Simulation summary

Crystal  Symmetry  Case  observed  Method  Remark  ω_max(Γ) [1/cm]
Zn2SnO4  I-42m  -  Zn2SnO4 (inverse spinel, Fd-3m): highest zone-centre phonon = 667 cm⁻¹ (ceramic, 300 K, Raman spectroscopy)  PET-OMat-S (machine-learned potential)  without LO-TO splitting  631
AlBiO4  Cmmm  -  -  DFT-PBEsol  without LO-TO splitting  690
ZnSbO2I  P21/m  -  -  DFT-PBEsol  without LO-TO splitting  583
Bi2Se2Te  #139  -  Bi2Se2Te (alloy, rhombohedral tetradymite, mixed Se/Te outer layers, R-3m): highest zone-centre phonon = 165 cm⁻¹ (Raman spectroscopy)  SG4  without LO-TO splitting  181
BaAg2TiF8  #10  -  -  DFT-r2SCAN  without LO-TO splitting  590
BiMoN3  #63  -  -  HISS  without LO-TO splitting  977
Ta3NbCr2  #123  -  -  HISS  doubtful: the k-mesh, or the interpolation on it, may be too coarse; without LO-TO splitting  319
TaMoNiPt  #47  -  -  PET-OMat-S (machine-learned potential)  without LO-TO splitting  213
InPS2Se2  #1  -  -  PET-OMAD-S (machine-learned potential)  without LO-TO splitting  520
Ti4RuPd  #123  -  -  DFT-HSE06  without LO-TO splitting  341
SrNiZn2  #160  -  -  DFT-HSE06  without LO-TO splitting  218
tetragonal SiS2  -  biaxially strained by -1.6% in the (110) plane  unstrained SiS2 (bulk chain structure of edge-sharing tetrahedra, Ibam): highest zone-centre phonon = 630 cm⁻¹ (Raman)  DFT-r2SCAN  without LO-TO splitting  554
wurtzite BP  -  biaxially strained by +2.25% in the (11-20) plane  unstrained BP (zinc blende, F-43m): highest zone-centre phonon = 794 cm⁻¹ (300 K, Raman scattering)  PET-OMAD-S (machine-learned potential)  without LO-TO splitting  772
PdPt2Bi2  R-3m  -1% biaxial strain in the (0001) plane  -  DFT-HSE06  without LO-TO splitting  158
Ca2Co3Ag  #166  -  -  MACE-MPA-0 (machine-learned potential)  without LO-TO splitting  189
1T-NbTe2  #164  uniaxial strain ∥ [1-100]: -1.5%  unstrained NbTe2 (monoclinic distorted 1T, C2/m): highest zone-centre phonon = 254.1 cm⁻¹ (Raman spectroscopy)  BEEF-vdW  without LO-TO splitting  256
NiPtSn2  #164  in the NiPtBi2 lattice  -  DFT-PBEsol  without LO-TO splitting  197
AlBNP  Pmm2  -3% biaxial strain in the (010) plane  -  DFT-HSE06  without LO-TO splitting  882
ZnSc2InN  #123  -  -  DFT-r2SCAN  without LO-TO splitting  379
Rh2InSn3  #42  -  -  DFT-HSE06  without LO-TO splitting  232
CaFe2O4-type SrIn2O4  -  -  -  DFT-r2SCAN  without LO-TO splitting  604
HfTiO4  I41md  -  -  DFT-r2SCAN  doubtful: two programs disagree under PBEsol; without LO-TO splitting  813
RbScPH  #186  -  -  PET-OMAD-S+D3(BJ) (machine-learned potential)  without LO-TO splitting  1347
Mg3ZnSi2O8  Cm  +3% uniaxial strain along [001]  -  MACE-MPA-0 (machine-learned potential)  without LO-TO splitting  774
In2Ga5P6Sb  #160  -  -  DFT-r2SCAN  without LO-TO splitting  379
Rb2Ag2SeTe  #187  biaxially strained by -2% in the (10-10) plane  -  PET-MAD-S 1.6 (machine-learned potential)  without LO-TO splitting  163
Ga5PAs3Sb  #44  -  -  DFT-PBEsol  without LO-TO splitting  339
Ba2ZnSeO6  Fm-3m  -  -  DFT-r2SCAN  without LO-TO splitting  638
AuNO2F6  P2/m  at 0.5 GPa  -  r2SCAN+D3(BJ)  without LO-TO splitting  2444
Ga4AlSb5  #44  strained +2.25% in shear between [001] and [010]  -  MACE-MPA-0 (machine-learned potential)  without LO-TO splitting  286
Hf2IrCu  #225  in the Hf2FeCu lattice  -  DFT-r2SCAN  without LO-TO splitting  160
GaIn3As3Sb  #8  -  -  DFT-r2SCAN  without LO-TO splitting  243